Calculated properties

With HSE06@PBE, we obtain for SnSiO4 [Cmmm] a calculated min. direct gap of 4.058 eV.
Calculations on Bi at the Ge position (4-fold site) in Sn3Ge3N8 [Imm2] (1 in 6) with DFT-PBE yield a calculated HOMO-LUMO energy gap ΔE_HL of 0.000 eV.
With DFT-r2SCAN, we obtain for neutral H in an interstitial position in monoclinic sodium nickel oxide (36-atom cell, from the pure elements) (remark: doubtful: it includes the strain energy of another functional's geometry) a formation energy of 0.55 eV.
With PET-MAD-S 1.6 (machine-learned potential), we obtain for Si2CGe [P3m1] a volume of 15.1 Å3/atom.
With DFT-PBEsol, we obtain for the (1 0 0) surface of PtCuAl4 [I422] (6.1 Å film) an average nearest-neighbor distance of 2.495 Å, a distance between the top and bottom atomic planes of the slab of 4.831 Å and a shortest nearest-neighbor distance of 2.482 Å.
Calculations on the (110) surface of 3C-SiC [F-43m] (9.2 Å film, hydrogen-capped) with HSE06@PBE yield a CBM depth below vacuum of 2.70 eV.
Calculations on the (0 1 0) surface of tantalum pentoxide [Cmmm] (19.5 Å film) with DFT-PBEsol yield a surface energy of 0.75 J/m².
With vdW-DF-C09, we obtain for the (1 0 0) surface of HfZrSi4 [Pmma] (5.5 Å film) a D(E) averaged from about 0.2 eV below to about 0.2 eV above E_F of 0.476 states/eV per atom.
Calculations on neutral Cu in an interstitial position in sphalerite (zinc sulfide) (32-atom cell) with DFT-PBE yield a largest atomic shift in the host crystal of 0.091 Å.
Calculations on Sn at the Co position in Co4AlSiO8 [I-4m2] (1 in 8) with DFT-PBE yield a lattice parameter a of 5.875 Å, a cell length c of 8.272 Å, a ⟨d_NN⟩ (dopant site, 6-fold coordination) of 2.086 Å and a lattice volume change on a per-atom basis of 2.961 %.
Calculations on the (0001) surface of A-type scandium oxide (22.2 Å film) with rSCAN yield a CBM depth below vacuum of 3.15 eV.
Calculations on Sr at the Ba position (13-fold site) in Ba3Sc2S6 [Fmmm] (1 in 9) with DFT-PBEsol yield a lattice parameter a of 6.907 Å, a cell length b of 6.915 Å, a cell length c of 24.54 Å, a ⟨d_NN⟩ (dopant site, 13-fold coordination) of 3.500 Å and a lattice volume change on a per-atom basis of -0.661 %.
Calculations on Pb5Se3Te2 [C2/m] with PET-MAD-S 1.6 (machine-learned potential) yield a ΔH_f of -0.61 eV/atom.
Calculations on F at the O position (site 4 of 5) in AlPb2TaO6 [Pmm2] (16.7% F) with DFT-r2SCAN yield a lattice parameter a of 4.120 Å, a cell length b of 7.737 Å, a cell length c of 3.962 Å, a ⟨d_NN⟩ (dopant site, 2-fold coordination) of 2.060 Å and a lattice volume change on a per-atom basis of 3.082 %.
With rVV10, we obtain for Ge substituting for Al (site 4 of 4) in Al4P3Sb [R3m] (1 in 16) a D(E) averaged from about 0.4 eV below to about 0.4 eV above E_F of 0.112 states/eV per atom.
Calculations on the (0 0 1) surface of rutile zinc fluoride (6.3 Å film) with HSE06@PBE yield a CBM depth below vacuum of 3.74 eV.
With DFT-PBEsol, we obtain for Zn4SO3 [P3m1] (remark: doubtful: the cell and its end members may not have kept one structure) a ZnO–ZnS mixing energy (P63mc endmembers as reference) of 96.42 meV atom⁻¹.
With DFT-PBEsol, we obtain for a neutral F-site vacancy in fluorite-type barium fluoride (24-atom cell) (remark: doubtful) a net μ_spin per cell of 1 μ_B.
With r2SCAN+rVV10, we obtain for Sn3SSe5 [Cm] an effective mass of electrons of 0.34 m₀.
Calculations on WMoSO3 [Amm2] with revTPSS (remark: doubtful: it includes the strain energy of another functional's geometry) yield a WMoO4–WMoS4 mixing energy (Cmmm endmembers as reference) of 143.6 meV atom⁻¹.
With DFT-HSE06, we obtain for the (11-20) surface of Mg4S2SeTe [P3m1] (6.3 Å film) a calculated min. direct gap of 3.461 eV.
Calculations on LaSi2TaO8 [I-4m2] with DFT-PBE (remark: doubtful) yield a hole effective mass (harmonic mean over directions) of 1.349 m₀.
Calculations on a neutral Ge-on-Si antisite in Ge2SiN4 [I-42d] (28-atom cell, from the pure elements) with SevenNet-l3i5 (machine-learned potential) yield a formation energy of 2.44 eV.
Calculations on the (1 1 0) surface of rutile (titanium dioxide) (12.9 Å film) with DFT-PBE yield an ionisation energy of 7.46 eV. Measurements on it find an ionisation energy of 7.67 eV (single crystal, (110) face, UPS work function plus XPS valence-band edge).
With DFT-r2SCAN, we obtain for Hf at the Zr position in Ba2ZrTiO6 [Fm-3m] (1 in 4) a substitutional energy of -0.23 eV.
With PBE+D3(BJ), we obtain for a two-dimensional structure of SnSSe [P6_3mc] (4 layers) an average nearest-neighbor distance of 2.643 Å, a geometric thickness (center to center of the outermost atoms) of 20.76 Å and a mean interlayer distance of 5.893 Å.
With DFT-PBEsol, we obtain for the (11-20) surface of Ga5P3As2 [R3m] (3.9 Å film) an ionisation energy of 5.42 eV.
Calculations on the (010) surface of Hg3Zn2SeTe4 [Cm] (9.0 Å film) with DFT-PBE yield a surface energy of 0.13 J/m².
Calculations on Cs4Hg2TeS3 [Pm] with PBE+D3(BJ) (remark: doubtful: it includes the strain energy of another functional's geometry) yield a Cs2HgS2–Cs2HgTe2 mixing energy (Pbam endmembers as reference) of 9.310 meV atom⁻¹.
With DFT-PBE, we obtain for Al4As3Sb [Pmm2] a calculated energy gap of 0.84 eV.
With WC, we obtain for a neutral Ta-site vacancy in iron(III) tantalate [P2_1/c] (36-atom cell, from the pure elements) (remark: doubtful: it includes the strain energy of another functional's geometry) a formation energy of 11.57 eV.
With revPBE, we obtain for the (1 1 0) surface of Pb2OFCl [Cmme] (10.6 Å film) (remark: doubtful: it includes the strain energy of another functional's geometry) a surface energy of 0.24 J/m².